DFT results

We ran PET-OMat-S (machine-learned potential) on the V-W-Cr compound VWCr4 in Pmma and found that its formation energy is 0.06 eV atom⁻¹. When the strontium silver chloride SrAgCl6 in R-3m is calculated with DFT-r2SCAN, the formation energy is -1.14 eV atom⁻¹. We ran rVV10 on C6H14Cl4CoSb2 in P21/c and found that its formation energy is -0.18 eV atom⁻¹. When BaSr3Au4Pb4 in C2/m is calculated with DFT-PBEsol, the formation energy is -0.57 eV atom⁻¹. We ran DFT-HSE06 on Zr3Pd2PtIn3 in P-62m and found that its formation energy is -0.80 eV atom⁻¹. When the Fe-Pt-Ni-Pd compound FePt4Ni2Pd in Pm is calculated with DFT-PBEsol, the formation energy is -0.09 eV atom⁻¹. When cubic ZrAl3 is calculated with DFT-PBEsol, the formation energy is -0.48 eV atom⁻¹. When ZrAl3 (I4/mmm) is measured, the formation enthalpy is -196 kJ/mol (Knudsen effusion). We ran SevenNet-0 (machine-learned potential) on the Fe-Ir-Pt-Ga compound FeIrPtGa in F-43m and found that its formation energy is -0.30 eV atom⁻¹. When the lithium germanide Li8Ge in I4/mmm is calculated with PET-OMat-S (machine-learned potential), the formation energy is -0.15 eV atom⁻¹. When Zn7S5Se2 in C2/m is calculated with MACE-MPA-0 (machine-learned potential), the formation energy is -0.47 eV atom⁻¹. When the niobium titanium tin sulfide NbTiSnS6 in P3m1 is calculated with DFT-HSE06 (remark: doubtful: it includes the strain energy of another functional's geometry), the formation energy is -0.94 eV atom⁻¹. When the cobalt carbide Co2C in P-31m is calculated with DFT-PBEsol, the formation energy is 0.05 eV atom⁻¹. Measurements on Co2C (Pnnm) find a formation enthalpy of 16.8 kJ/mol (298 K). When the V-Co-Ga compound V2CoGa in Ama2 is calculated with MACE-MPA-0 (machine-learned potential), the formation energy is -0.19 eV atom⁻¹. We ran DFT-PBEsol on Li9NTe3 in Pm-3m and found that its formation energy is -0.84 eV atom⁻¹. When the titanium molybdenum arsenide TiMoAs2 in Pmc21 is calculated with DFT-r2SCAN, the formation energy is -0.67 eV atom⁻¹. When the lanthanum rhodium phosphide LaRhP in I41md is calculated with PET-OMat-S (machine-learned potential), the formation energy is -1.27 eV atom⁻¹.